First-principles data

formula, space group, system, theory, remark, result, measured
rhombohedral ordered Mg0.5Zn0.5O, R-3m, "substitutional silver impurity at the zinc site, 1 in 7", LDA, -, cell length a 2.995 Å; unit cell dimension c 14.55 Å; ⟨d⟩ from the doped site to its 6 NNs 2.232 Å; ΔV_atom/V_atom 2.199 %, -
Ta6C5Si, C2/m, "(100) surface, 14.6 Å film", PBE, -, WF 3.97 eV, -
monoclinic Nb2Cr2CN, P21/m, "neutral hydrogen at an interstitial site, 24-atom cell, from the pure elements", r2SCAN, -, E_form 0.12 eV, -
monoclinic NiCu5 intermetallic, C2/m, "(010) slab, 11.3 Å film", PBEsol, -, specific surface energy 1.93 J m⁻², -
orthorhombic NaIO2F2, Cmcm, "substitutional cadmium impurity at the sodium site, 1 in 4", PBEsol, doubtful, net μ_spin per cell 0.334 μ_B; largest local spin magnetic moment μ_spin 0.073 μ_B, -
tetragonal hafnium silicide Hf3Si2, P4/mbm, -, PBEsol, -, D(E) averaged from about 0.4 eV below to about 0.4 eV above EF 0.654 states/eV per atom, -
low cristobalite (silicon dioxide), -, -, PET-OMAD-S (machine-learned potential), -, cell volume per atom 14.8 Å³ per atom, "volume 14.40 Å³/atom (338 K, diffraction)"
gamma′-AlCo3, -, -, MS2, -, net magnetization 1.04 μ_B/atom, -
Ge2NCl, Pmn21, "sheet, 2 layers", HSE06@PBE, -, EA 4.38 eV, -
WMo3SeTe7, Pm, -, PBE+D3(BJ), -, formation enthalpy -0.24 eV atom⁻¹, -
wurtzite GaP, P63mc, "(10-10) surface, 13.5 Å film", revPBE, -, EA 3.65 eV, "GaP (cubic, F-43m): electron affinity 4 eV"
monoclinic W2MoSiGe5, C2, -, PW91, -, alloy formation enthalpy from the C222 parent compounds W2MoSi6 and W2MoGe6 18.74 meV per atom, -
tetragonal dysprosium iron germanide DyFe2Ge2, I4/mmm, -, PBE, -, cell length a 4.001 Å; unit cell dimension c 10.14 Å; crystallographic density Dx 8.582 g/cc; avg. NN distance rNN 2.501 Å; min. internuclear distance 2.347 Å, "a = 3.957, c = 10.449 Å (diffraction)"
cubic ordered Zn0.75Cd0.25Se, P-43m, -, Stillinger-Weber (force field), -, shear modulus (VRH average) 30.61 GPa; Young's modulus E in the Hill approximation 79.70 GPa; elastic stiffness coefficient c11 100.5 GPa; elastic stiffness coefficient c12 50.40 GPa; elastic stiffness coefficient c44 35.00 GPa; Poisson's ratio νH in the Hill approximation 0.302, -
Heusler VMn2Al, Fm-3m, -, RPBE, "doubtful: the average over energy may be far from the value at the Fermi level itself, and can even change the other way", spin polarisation of the electronic states near the Fermi level -87.71 %, -
rhombohedral ordered CdS0.5Se0.5, R-3m, "neutral selenium antisite on the sulfur site, 28-atom cell, from the pure elements", MACE-MPA-0 (machine-learned potential), -, E_form 0.02 eV, -
triclinic Al8C3Si3, P1, "neutral silicon self-interstitial, 28-atom cell, from the pure elements", PET-OMAD-S (machine-learned potential), -, E_form 0.72 eV, -
NiAs-type vanadium phosphide, -, -, PBE, -, cell volume per atom 13.4 Å³ per atom, volume 13.62 Å³/atom (diffraction)
(100) B11 TiCu surface, -, 9.4 Å film, r2SCAN, -, D(E) averaged from about 0.2 eV below to about 0.2 eV above EF 0.766 states/eV per atom, -
Sn2GeSi, P3m1, -, r2SCAN, -, cell length a 4.246 Å; unit cell dimension c 7.157 Å; crystallographic density Dx 5.024 g/cc; avg. NN distance rNN 2.587 Å; average distance d_avg from Si to the 4 nearest atoms 2.560 Å, -
(0001) hexagonal close-packed palladium surface, -, 18.5 Å film, PBEsol, -, D(E) averaged from about 0.2 eV below to about 0.2 eV above EF 2.433 states/eV per atom, -
rutile germania, P42/mnm, -, PBE, -, cell length a 4.487 Å; unit cell dimension c 2.905 Å; crystallographic density Dx 5.940 g/cc; avg. NN distance rNN 1.899 Å; min. internuclear distance 1.899 Å, "a = 4.396 Å (298 K, X-ray powder diffraction), density 6.24 g/cm³ (tetragonal)"
orthorhombic TiSi (titanium monosilicide), Cmmm, "(010) slab, 12.3 Å film", WC, -, WF 3.40 eV, -
In, -, "(001) film, about 11 Å thick", PBE, -, WF 4.00 eV, -